Computed values

AlBAsSb in R3m, +0.75% biaxial strain in the (0001) plane; r2SCAN meta-GGA; volume 21.5 Å³ per atom
TiSi2O6 in C222, -0.75% biaxial strain in the (001) plane; MACE-MPA-0 (machine-learned potential); volume 15.8 Å³ per atom
monoclinic SiGe in C2/m, no. 12; GGA-PBE; volume 22.1 Å³ per atom
CeCu2SiGe in I4mm, +0.8% biaxial strain in the (100) plane; PET-OMat-S (machine-learned potential); volume 17.1 Å³ per atom
orthorhombic PbTiBa2O6 in Amm2, no. 38; LDA+U; volume 13.9 Å³ per atom
rhombohedral GeSi4C5 in R3m, no. 160; GGA-PBE; volume 10.8 Å³ per atom
27R-silicon carbide in R3m, no. 160, (0001) plane strained biaxially by +2.4%; EDIP (force field); volume 10.7 Å³ per atom [expt.: unstrained SiC (27-layer polytype, R3m): volume 10.34 Å³/atom (diffraction)]
TiMoN in P3m1; TPSS; volume 12.2 Å³ per atom
monoclinic SnCdCu2O4 in C2/m, no. 12; SevenNet-0+D3(BJ) (machine-learned potential); volume 14.1 Å³ per atom
trigonal Hg5MgS3Se3 in P3m1, no. 156; SevenNet-0 (machine-learned potential); volume 28.3 Å³ per atom
monoclinic MoTi5N6 in C2/m, no. 12, -3.6% [001] uniaxial strain; GGA-PBEsol; volume 9.2 Å³ per atom
triclinic Be4I5Br3 in P1, no. 1, at 1.5 GPa; r2SCAN+D3(BJ); volume 28.6 Å³ per atom
orthorhombic GeSi8C in Imm2, no. 44; GGA-PBEsol; volume 18.2 Å³ per atom
monoclinic RuZrSr2O6 in C2/m, no. 12, +2% [100] uniaxial strain; GGA-PBE; volume 13.4 Å³ per atom
rhombohedral AuCoSi4 in R-3m, no. 166, (10-10) plane strained biaxially by -0.8%; PET-OMAD-S (machine-learned potential); volume 14.7 Å³ per atom
PbSnSSe in Pmm2; WC; volume 27.0 Å³ per atom
orthorhombic PdPtCoMn in Pmm2, no. 25, -1.5% [100] uniaxial strain; GGA-PBE; volume 13.9 Å³ per atom
cubic CdZn3Te4 in P-43m, no. 215; AM05; volume 29.7 Å³ per atom
hexagonal gallium phosphide; GGA-PBEsol; volume 20.1 Å³ per atom [expt.: GaP (F-43m): volume 20.24 Å³/atom (diffraction)]
Mn4ZnO8 in C2/m, +2.4% biaxial strain in the (001) plane; GGA-PBE; volume 11.7 Å³ per atom
rhombohedral BiKO2 in R-3m, no. 166, at 2.5 GPa; PET-OMat-S (machine-learned potential); volume 17.4 Å³ per atom [expt.: BiKO2 (C2/c) at ambient pressure: volume 18.92 Å³/atom (diffraction)]
Mo2GeC in P3m1; GGA-PBE; volume 16.1 Å³ per atom
ReO3-type tungsten(VI) oxide; vdW-DF-cx; volume 13.9 Å³ per atom [expt.: WO3 (P21/c): volume 13.24 Å³/atom (diffraction)]
cubic LiAu3 in Pm-3m, no. 221; PET-OMAD-S (machine-learned potential); volume 15.8 Å³ per atom [expt.: volume 15.68 Å³/atom (diffraction)]